Simulation summary

## Cd3S2Se (space group No. 36)
HSEsol results
calculated band gap Eg: 1.84 eV

## Co2PtAl3 (space group No. 123)
DFT (LDA) results
calculated band gap Eg: 0.00 eV

## FeCoNi2 (space group No. 123), biaxial ε∥ = +1%, (001) plane
SCAN results
calculated band gap Eg: 0.00 eV

## Rh3Cu2In (space group No. 123)
HSE12s results
calculated band gap Eg: 0.00 eV

## NbVO5 (space group No. 31), biaxial ε∥ = +1.6%, (001) plane
DSH results
calculated band gap Eg: 4.45 eV

## Hf2SnS6 (space group No. 12)
DFT (LDA) results
calculated band gap Eg: 0.57 eV

## rhombohedral perovskite LaAlO3
PBEsol+D3(BJ) results
calculated band gap Eg: 3.81 eV
observed: band gap 5.6 eV (perovskite)

## SiGe5 (space group No. 44)
DFT-HSE06 results
calculated band gap Eg: 0.96 eV

## Mo2TiSi3 (space group No. 38), under uniaxial strain of -0.75% in the [010] direction
DFT-HSE06 results
calculated band gap Eg: 0.00 eV

## LiAuC2 (space group No. 187)
DD-RSH-CAM results
calculated band gap Eg: 2.72 eV

## MgZn2Se3 (space group P-4m2)
DFT-HSE06 results
calculated band gap Eg: 2.71 eV

## Na2HgSiS4 (space group No. 121), [110] axis strained by -4.5%, remaining dimensions unchanged
DFT-PBEsol results
calculated band gap Eg: 1.29 eV

## MgZrPdCu (space group No. 216)
rev-vdW-DF2 results
calculated band gap Eg: 0.00 eV

## Ni4Mg2In5Sn (space group No. 111)
HISS results
calculated band gap Eg: 0.00 eV

## V2O5 (space group No. 2), pressure: 3 GPa
EV93 results
calculated band gap Eg: 1.66 eV
observed: V2O5 (Pmmn) at ambient pressure: band gap 2.1 eV

## SrZrO3 (space group P63/mmc)
r2SCAN+rVV10 results
calculated band gap Eg: 3.89 eV

## CaAl2SnO6 (space group R3)
HLE16 results
calculated band gap Eg: 3.32 eV

## MgHfN2 (space group No. 62)
DFT-HSE06 results
calculated band gap Eg: 2.67 eV

## Ga6Se5S (space group No. 156), under uniaxial strain of +0.8% in the [1-100] direction
M11 results
calculated band gap Eg: 6.01 eV

## Na2BaO2 (space group No. 164)
DFT-HSE06 results
calculated band gap Eg: 4.22 eV

## ordered TlBr0.6I0.4 (space group No. 12)
r2SCAN+SOC results
calculated band gap Eg: 2.17 eV

## gamma-InSe (space group No. 160)
BEEF-vdW results
calculated band gap Eg: 0.47 eV
observed: band gap 1.26 eV (γ, single crystal, 300 K, direct)

## MoO3 (space group P63)
r2SCAN+SOC results
calculated band gap Eg: 2.64 eV
observed: MoO3 (orthorhombic alpha-MoO3, Pnma): band gap 3.2 eV

## ordered Mg0.25Zn0.75O (space group No. 65)
PBE0 results
calculated band gap Eg: 3.82 eV
observed: Mg0.25Zn0.75O (alloy, wurtzite, P63mc): band gap 3.8 eV (film, 300 K, optical absorption)

## PbSi6C2Ge5 (space group No. 160)
N12 results
calculated band gap Eg: 0.00 eV

## BeCd3SeTe3 (space group No. 38)
mBEEF results
calculated band gap Eg: 1.45 eV

## Ca4Nb2Se9 (space group No. 176)
DFT-HSE06 results
calculated band gap Eg: 1.93 eV

## GeAs2Te4 (space group No. 166), biaxial ε∥ = -1.2%, (0001) plane
LDA (VWN) results
calculated band gap Eg: 0.28 eV

## CaTe (space group No. 194), under uniaxial strain of +1% in the [1-100] direction
DFT-PBEsol results
calculated band gap Eg: 1.44 eV
observed: unstrained CaTe (Fm-3m): optical gap 4.1 eV

## Cu3AsS4 (space group No. 215), +2.4% biaxial strain parallel to (001), zero out-of-plane strain
DFT-HSE06 results
remark: doubtful
calculated band gap Eg: 0.36 eV
observed: unstrained Cu3AsS4 (enargite, Pmn21): band gap 1.28 eV

## Cs2MgCl4 (space group No. 139)
DFT-HSE06 results
calculated band gap Eg: 6.19 eV

## CdSnAsSb (space group No. 160), under uniaxial strain of +3% in the [0001] direction
DFT-HSE06 results
calculated band gap Eg: 0.00 eV